compound  space group  case  method  result  observed
NbMoN₂  No. 164  -1% [0001] uniaxial strain  DFT (PBE)  unit-cell parameter a 2.898 Å; c-axis length 5.697 Å; D_calc 8.691 g/cc; mean nearest-neighbour distance 2.190 Å; shortest Nb–neighbor distance in the first coordination shell 2.212 Å; first-shell Nb bond distance (max.) 2.212 Å  -
Na₂Ti₂Sb₂O  No. 139  (110) biaxial strain, ε = +1.2%  DFT (PBE)  unit-cell parameter a 4.154 Å; c-axis length 17.06 Å; D_calc 4.528 g/cc; mean nearest-neighbour distance 2.608 Å; shortest Sb–neighbor distance in the first coordination shell 2.910 Å; first-shell Sb bond distance (max.) 3.601 Å  unstrained Na2Ti2Sb2O (anti-K2NiF4 type, I4/mmm): a = 4.16, c = 16.558 Å (150 K, powder neutron diffraction)
Ta₂NbMoC₃  No. 160  under 10 GPa  DFT (PBEsol)  unit-cell parameter a 3.075 Å; c-axis length 29.49 Å; D_calc 12.11 g/cc; mean nearest-neighbour distance 2.141 Å; average of the 3 shortest interatomic distances from the Mo site 2.068 Å  -
Na₅Cl₄Br  No. 166  (0001) biaxial strain, ε = -1.5%  DFT (PBEsol)  unit-cell parameter a 3.941 Å; c-axis length 49.68 Å; D_calc 2.510 g/cc; mean nearest-neighbour distance 2.804 Å; shortest Na–neighbor distance in the first coordination shell 2.793 Å; first-shell Na bond distance (max.) 2.900 Å  -
TaAs  I41md  +0.5% biaxial strain in the (001) plane  DFT (PBEsol)  unit-cell parameter a 3.449 Å; c-axis length 11.53 Å; D_calc 12.39 g/cc; mean nearest-neighbour distance 2.598 Å; shortest As–neighbor distance in the first coordination shell 2.598 Å; first-shell As bond distance (max.) 2.614 Å  unstrained TaAs (tetragonal I4_1md, I41md): a = 3.438, c = 11.648 Å (300 K, synchrotron powder XRD)
Ba₂TiVS₆  No. 164  +0.75% [11-20] uniaxial strain  DFT (PBEsol)  unit-cell parameter a 6.659 Å; c-axis length 5.570 Å; D_calc 4.370 g/cc; mean nearest-neighbour distance 2.561 Å; shortest Ba–neighbor distance in the first coordination shell 3.325 Å; first-shell Ba bond distance (max.) 3.431 Å  -
Mn₆ZnGeC₂  No. 123  -  DFT (PBEsol)  unit-cell parameter a 3.755 Å; c-axis length 7.580 Å; D_calc 7.638 g/cc; mean nearest-neighbour distance 2.033 Å; shortest Zn–neighbor distance in the first coordination shell 2.655 Å; first-shell Zn bond distance (max.) 2.736 Å  -
HfZrN₂  No. 187  (0001) biaxial strain, ε = -0.8%  DFT-LDA  unit-cell parameter a 3.097 Å; c-axis length 5.402 Å; D_calc 11.02 g/cc; mean nearest-neighbour distance 2.235 Å; shortest Zr–neighbor distance in the first coordination shell 2.253 Å; first-shell Zr bond distance (max.) 2.253 Å  -
FeB-type HfSi  Pnma  -3% biaxial strain in the (001) plane  DFT (PBE)  unit-cell parameter a 6.690 Å; b-axis lattice constant 3.678 Å; c-axis length 5.333 Å; D_calc 10.46 g/cc; mean nearest-neighbour distance 2.536 Å; shortest Si–neighbor distance in the first coordination shell 2.423 Å  HfSi (Pnma): a = 6.889, b = 3.772, c = 5.223 Å (diffraction, on the paper's own axes); unstrained HfSi (FeB type, Pnma): density 10.27 g/cm³
MgZn₃O₄  No. 156  (0001) biaxial strain, ε = -1.2%  DFT (PBEsol)  unit-cell parameter a 3.212 Å; c-axis length 20.98 Å; D_calc 5.037 g/cc; mean nearest-neighbour distance 1.964 Å; shortest O–neighbor distance in the first coordination shell 1.951 Å; first-shell O bond distance (max.) 1.977 Å  -
HfTi₄Se₁₀  No. 164  (0001) biaxial strain, ε = +1.2%  PBE+D3(BJ)  unit-cell parameter a 3.576 Å; c-axis length 29.25 Å; D_calc 5.945 g/cc; mean nearest-neighbour distance 2.577 Å; shortest Ti–neighbor distance in the first coordination shell 2.560 Å; first-shell Ti bond distance (max.) 2.562 Å  -
Ba₄HfZrTi₂O₁₂  No. 38  (100) biaxial strain, ε = -2%  DFT (PBE)  unit-cell parameter a 8.270 Å; b-axis lattice constant 8.099 Å; c-axis length 8.248 Å; D_calc 6.653 g/cc; mean nearest-neighbour distance 2.140 Å; shortest Zr–neighbor distance in the first coordination shell 2.028 Å  -
Ti₁₂In₂GaSn  No. 187  -  DFT (PBEsol)  unit-cell parameter a 5.787 Å; c-axis length 9.383 Å; D_calc 6.057 g/cc; mean nearest-neighbour distance 2.850 Å  -
B2 RuAl  Pm-3m  -1.5% biaxial strain in the (111) plane  DFT (PBEsol)  unit-cell parameter a 2.957 Å; D_calc 8.230 g/cc; mean nearest-neighbour distance 2.546 Å; shortest Al–neighbor distance in the first coordination shell 2.546 Å; first-shell Al bond distance (max.) 2.604 Å; out-of-plane strain normal to (111) 1.046 %  unstrained RuAl (Pm-3m): a = 2.992 Å (quoted from Fleischer et al.); unstrained RuAl (B2, Pm-3m): density 7.95 g/cm³
NaSrIn3P4  P-43m  -  DFT (PBEsol)  unit-cell parameter a 6.259 Å; D_calc 3.921 g/cc; mean nearest-neighbour distance 2.646 Å  -
WMo₂Si₆  No. 21  (010) biaxial strain, ε = -1.5%  DFT (PBEsol)  unit-cell parameter a 4.511 Å; b-axis lattice constant 7.989 Å; c-axis length 6.482 Å; D_calc 7.738 g/cc; mean nearest-neighbour distance 2.524 Å; shortest W–neighbor distance in the first coordination shell 2.539 Å  -